Calculated properties

- NiAs-type BaO (P63/mmc): r2SCAN meta-GGA volume 20.5 Å³/atom
- ScZn2Ge2 (Cmcm): r2SCAN meta-GGA volume 16.5 Å³/atom
- Ti4NbC3N2 (R-3m): r2SCAN meta-GGA volume 10.1 Å³/atom
- InAl2As3 (Cc): r2SCAN meta-GGA volume 24.6 Å³/atom
- Sc3NiSi3 (C2/m): DFT (PBEsol) volume 16.3 Å³/atom
- BaMgO2 (P3_121): r2SCAN meta-GGA volume 17.0 Å³/atom
- Ti2SnO6 (Pbcn), non-spin-polarized: r2SCAN meta-GGA volume 10.7 Å³/atom
- ZrTi2O6 (C2/m): HSE06 hybrid DFT volume 11.4 Å³/atom
- FeAlGe (I4mm): r2SCAN meta-GGA volume 13.1 Å³/atom
- Sc3P2S (Immm): DFT (PBEsol) volume 17.8 Å³/atom
- Gd3HgC (Pm-3m): r2SCAN meta-GGA volume 24.2 Å³/atom
- Mo31O45(SeO3) (R3): r2SCAN+U volume 12.1 Å³/atom
- Hf4MoIr3 (I4/mmm): r2SCAN meta-GGA volume 17.4 Å³/atom
- ordered ZnTe0.5S0.5 (Cm): r2SCAN+rVV10 volume 23.4 Å³/atom
- ZrRh3Zn2 (P-3m1): r2SCAN meta-GGA volume 14.6 Å³/atom
- sulvanite-type copper niobium sulfide: r2SCAN+rVV10 volume 20.1 Å³/atom; vs experiment: volume 20.80 Å³/atom (294 K, diffraction)
- CaPdZn (Pnma): BEEF-vdW volume 21.1 Å³/atom
- iron orthosilicate (R3m): r2SCAN meta-GGA volume 9.8 Å³/atom; vs experiment: Fe2SiO4 (Pnma): volume 11.01 Å³/atom (diffraction)
- CaPb15Tm8Sb8O48 (P1): r2SCANh volume 14.0 Å³/atom
- LiScO2 (R-3m): r2SCAN meta-GGA volume 10.1 Å³/atom
- Nb5Te (P2/m), no spin: r2SCAN+rVV10 volume 18.4 Å³/atom
- HfCuGeAs (P4/nmm): r2SCAN meta-GGA volume 16.3 Å³/atom
- RbFe2P2 (I4/mmm): revTPSS volume 18.4 Å³/atom
- BiAl53N54 (R3): r2SCAN meta-GGA volume 10.6 Å³/atom